DFT results

compound	symmetry	measured	method	result
trigonal CaP2Zn2	P-3m1	a = 4.038, c = 6.836 Å (trigonal P-3m1 Zintl phase, powder X-ray diffraction refinement)	DFT-LDA	lattice constant a 3.939 Å; lattice constant c 6.643 Å
Bi12TiO20	I23	a = 10.176 Å (γ, bcc sillenite)	AM05	lattice constant a 10.203 Å
PrAs	Fm-3m	a = 6.01 Å (NaCl type, 298 K)	HSE06+D3	lattice constant a 5.983 Å
brannerite-type magnesium metavanadate	-	a = 9.296, b = 3.5, c = 6.741 Å (monoclinic brannerite-type, powder XRD, on the paper's own axes)	r2SCANh	lattice constant a 9.293 Å; lattice constant b 3.434 Å; lattice constant c 6.780 Å; cell angle β 110.82 degrees